LiAgF2 (R-3m) / hybrid DFT (HSE06) / enthalpy of formation -2.02 eV atom⁻¹
Ba2Zn3In (#8) / DFT (r2SCAN) / crystal density 5.89 g/cm3 / ΔE vs. competing phases 60 meV atom⁻¹ / energy of cohesion 2.11 eV atom⁻¹ / electronic DOS g(E_F) 0.78 per eV per atom
RhIrSi (#62) / DFT (r2SCAN) / crystal density 13.38 g/cm3 / energy of cohesion 6.38 eV atom⁻¹ / electronic DOS g(E_F) 0.55 per eV per atom
Pt2HfAl (P63/mmc) / DFT (r2SCAN) / enthalpy of formation -0.93 eV atom⁻¹
Cs2Cd3Nb2S9 (P1) / G0W0 from r2SCAN / calculated smallest vertical QP gap minus fundamental QP gap (G₀W₀ without e–h interaction) 0.00 eV
lanthanum oxide iodide (#129) / vdW-DF3-opt2 / calculated minimum direct band gap 3.15 eV; vs lab value: optical gap 4.82 eV (powder, diffuse reflectance edge)
Na2Ni2O4I (C2/m) / DFT (r2SCAN) (remark: the magnetic order is undecided) / magnetization M 0.11 μ_B/atom
samarium oxide bromide (#129) / optB86b-vdW (remark: 4f moments left out) / magnetization M 0.00 μ_B/atom
CoScTe (P63mc) / DFT (r2SCAN) / volume 17.8 Å3/atom
half-Heusler YPdBi (F-43m) / r2SCAN+rVV10 / enthalpy of formation -1.05 eV atom⁻¹
La2MnH6 (#225) / DFT (r2SCAN) / calculated band gap 0.00 eV
CrV2O7 (#5) / DFT (r2SCAN) / volume 12.7 Å3/atom